| Crystal | Space group | Case | Theory | Remark | Result | experiment |
|---|---|---|---|---|---|---|
| LaPuO2Br2 | P4mm | - | r2SCAN+rVV10 | - | mean atomic volume 20.7 Å³/atom | - |
| tetragonal BeZnGe$_2$As$_4$ | I$\bar{4}$ | Li$_{\mathrm{Zn}}$ defect, at the chemical potential limit most favorable to the defect | r2SCAN with HSE06 band edges | - | formation energy with the Fermi level at midgap 0.31 eV | - |
| rhombohedral CaNi$_4$O$_8$ | R$\bar{3}$m | neutral V$_{\mathrm{Ca}}$ defect, Ca-rich chemical potentials | r2SCAN+U | - | ΔM$_{tot}$ 0.0 Bohr magnetons | - |
| cubic Fe$_3$NiN | Pm$\bar{3}$m | (1 1 0) slab, terminated by a half-occupied layer of Fe, with FeNiN beneath | DFT (r2SCAN) | - | electron work function 3.72 eV | - |
| orthorhombic MgGaF$_5$ | C222$_1$ | V$_{\mathrm{F}}$ defect, Wyckoff position 8c at (0.2, 0.1, 1.0), growth conditions giving the defect its lowest formation energy | r2SCAN with HSE06 band edges | further charges may be stable | formation energy at the VBM for charge state +1 -4.19 eV; formation energy at the VBM for charge state 0 2.01 eV; formation energy at the VBM for charge state -1 8.43 eV | - |
| α-trimagnesium dibismuthide | P$\bar{3}$m1 | Bi/Mg site exchange, charge: 0 | r2SCAN+rVV10 | - | E$_f$ (close antisite pair) 3.47 eV | - |
| diamond (carbon) | - | B$_{\mathrm{C}}$-Si$_{\mathrm{C}}$ associate | DFT (r2SCAN) | - | transition level ε(0/1+) measured from the VBM -0.07 eV; transition level ε(1-/0) measured from the VBM 1.10 eV | - |
| tetragonal MnPd$_7$P$_2$ | I4/mmm | (1 0 3) slab, terminated by a half-occupied layer of Pd, with Pd and Pd beneath | DFT (r2SCAN) | - | outward relaxation of surface Pd atoms relative to the slab center -0.17 Å | - |
| Cd3BeS4 | P-43m | S on Cd's site | hybrid DFT (HSE06) | further charges may be stable | transition level ε(2+/3+) measured from the VBM 0.03 eV; transition level ε(2+/3+) measured down from the CBM 2.72 eV; transition level ε(1+/2+) measured from the VBM 0.41 eV; transition level ε(1+/2+) measured down from the CBM 2.34 eV; transition level ε(0/1+) measured from the VBM 0.78 eV; transition level ε(0/1+) measured down from the CBM 1.98 eV | - |
| trigonal palladium thiophosphate | P$\bar{3}$m1 | - | r2SCAN+rVV10 | - | nearest-neighbour bond length d(P–S) 1.91 Å; nearest-neighbour bond length d(Pd–S) 2.35 Å | - |
| tetragonal hafnium zirconate | I4$_1$/a | (0 0 1) slab, terminated by 2 O, with HfZr beneath | DFT (r2SCAN) | - | outward relaxation of surface O atoms relative to the slab center -0.06 Å | - |
| rhombohedral In$_6$TeO$_{12}$ | R$\bar{3}$ | Cl$_{\mathrm{O}}$ defect, 18f position, fractional coordinates 0.02, 0.22, 0.4, synthesis conditions most favouring the defect | r2SCAN with HSE06 band edges | - | formation energy with the Fermi level at midgap 1.36 eV | - |
| monoclinic tin(II) diphosphate | C2/c | - | r2SCAN+rVV10 | - | mean atomic volume 14.8 Å³/atom | Sn2P2O7 (P-1): volume 15.01 Å³/atom (93 K, diffraction) |
| monoclinic AgMo$_3$O$_6$(PO$_4$)$_2$ | P2$_1$/m | (1 0 0) slab, Ag-terminated, with O beneath, from the bulk band edges | hybrid DFT (HSE06) | - | electron affinity 4.69 eV | - |
| orthorhombic tellurium(IV) oxide | Fdd2 | Cl$_{\mathrm{O}}$ defect | r2SCAN with HSE06 band edges | - | zero-phonon line energy E$_{ZPL}$ for capture of a hole by the defect with charge 0 2.84 eV; lattice relaxation energy for hole capture by the 0 charge state 1.34 eV; avg. phonon energy (h⁺ capture at q = 0) 38 meV; Huang–Rhys factor (lower bound) for hole capture in the 0 charge state 35.1; classical hole capture barrier from the configuration coordinate diagram (initial charge 0) 0.42 eV; vertical emission energy for radiative hole capture by the 0 state 1.50 eV | - |
| A15 Nb$_3$Si | - | (2 1 1) slab, Nb-terminated, with NbSi beneath | DFT (r2SCAN) | - | electron work function 3.78 eV | - |
| Ag2SnSe3 | Imm2 | Sn on Ag's site | r2SCAN+rVV10 with HSE06 band edges | - | transition level ε(0/1+) measured from the VBM 0.05 eV; transition level ε(0/1+) measured down from the CBM 0.06 eV | - |
| tetragonal Lu$_2$BiO$_2$ | I4/mmm | - | DFT (r2SCAN) | - | E$_f$ -2.87 eV atom⁻¹ | - |
| monoclinic Y$_2$PdSi$_2$ | C2/m | (0 0 1) slab, Si-terminated, with Y beneath | DFT (r2SCAN) | - | electron work function 3.12 eV | - |
| monoclinic Bi$_6$MgO$_8$(SO$_4$)$_2$ | C2 | V$_{\mathrm{Bi}}$ defect, crystallographic site 4c, frac. coords. [0.16, 0.58, 0.99] | hybrid DFT (HSE06) | - | transition level ε(0/2+) measured from the VBM 1.08 eV; transition level ε(0/2+) measured down from the CBM 3.23 eV | - |
| Ag2CdSnSe3S | Cm | interstitial H, in the growth that favours it most | r2SCAN+rVV10 with HSE06 band edges | - | formation energy at the VBM for charge state +1 0.69 eV; formation energy at the VBM for charge state 0 1.50 eV; formation energy at the VBM for charge state -1 2.73 eV | - |
| chalcopyrite BeSnAs2 | I-42d | Sb on Sn's site, in the growth that favours it most | r2SCAN with HSE06 band edges | - | formation energy at the VBM for charge state +1 0.17 eV; formation energy at the VBM for charge state 0 1.07 eV; formation energy at the VBM for charge state -1 2.23 eV | - |
| Y2NiAs2 | P63/mmc | (10-10) surface, ending in As (out of Y2As) over 2 Y (out of Y2As) and Ni2As2 | DFT (r2SCAN) | - | outward relaxation of surface As atoms relative to the slab center -0.16 Å | - |
| triclinic aluminum orthovanadate | P$\bar{1}$ | Si$_{\mathrm{V}}$ defect, site multiplicity 2, Wyckoff letter i, coordinates 0.2, 0.1, 0.84 | r2SCAN with HSE06 band edges | further charges may be stable | transition level ε(1-/0) measured from the VBM 1.87 eV; transition level ε(1-/0) measured down from the CBM 2.85 eV | - |
| tetragonal BeZnSi$_2$As$_4$ | I$\bar{4}$ | (1 1 0) slab, ZnSiAs$_2$-terminated, with BeSiAs$_2$ beneath, from the bulk band edges | DFT (r2SCAN) | - | electron affinity 3.86 eV | - |
| KScO2 | R-3m | interstitial Sc, in the growth that favours it most | r2SCAN with HSE06 band edges | further charges may be stable | formation energy with the Fermi level at midgap 3.83 eV | - |
| orthorhombic TlGeS$_2$ | Pnma | N$_{\mathrm{S}}$ defect, 8d site (0.16, 0.5, 0.65), growth conditions most favorable to the defect | r2SCAN+rVV10 with HSE06 band edges | - | formation energy with the Fermi level at midgap 1.97 eV | - |
| monoclinic Ca$_5$SeS$_4$ | C2/m | F$_{\mathrm{Se}}$ defect | r2SCAN with HSE06 band edges | - | transition level ε(0/1+) measured from the VBM 3.18 eV; transition level ε(0/1+) measured down from the CBM 0.05 eV | - |
| zircon (ZrSiO$_4$) | - | La$_{\mathrm{Zr}}$-N$_{\mathrm{O}}$ associate | DFT (r2SCAN) | - | metastable transition level ε(1+/2+) measured from the VBM 0.23 eV | - |
| bixbyite In2O3 | Ia-3 | Hf on In's site next to a vacancy of In | hybrid DFT (HSE06) | - | binding energy for Fermi energy at the conduction band edge (energy released on pairing) 1.50 eV; binding energy for neutral defects (energy released on pairing) 1.24 eV | - |
| cubic zinc(II) sulfide | - | V$_{\mathrm{S}}$ defect | hybrid DFT (HSE06) | - | metastable transition level ε(1+/2+) measured from the VBM 2.04 eV; metastable transition level ε(1+/2+) measured down from the CBM 1.34 eV; metastable transition level ε(0/1+) measured from the VBM 1.20 eV; metastable transition level ε(0/1+) measured down from the CBM 2.17 eV | - |
| ZnNi4O5 | Immm | (105) surface, ending in ZnNi4O5 over ZnNi4O5, from the bulk band edges | r2SCAN+U | - | electron affinity 2.25 eV | - |